Calculated properties

| Crystal | Space group | Functional | Theoretical band gap Eg [eV] | expt. |
|---|---|---|---|---|
| lithium oxide Li2O2 | Pnnm, orthorhombic | DFT-HSE06 | 5.26 | Li2O2 (P63/mmc): optical gap 3.0 eV (powder, 295 K, UV/Vis diffuse reflectance) |
| lithium aluminum tungsten nitride LiAlW2N4 | P-3m1, trigonal | DFT-HSE06 | 0.92 | - |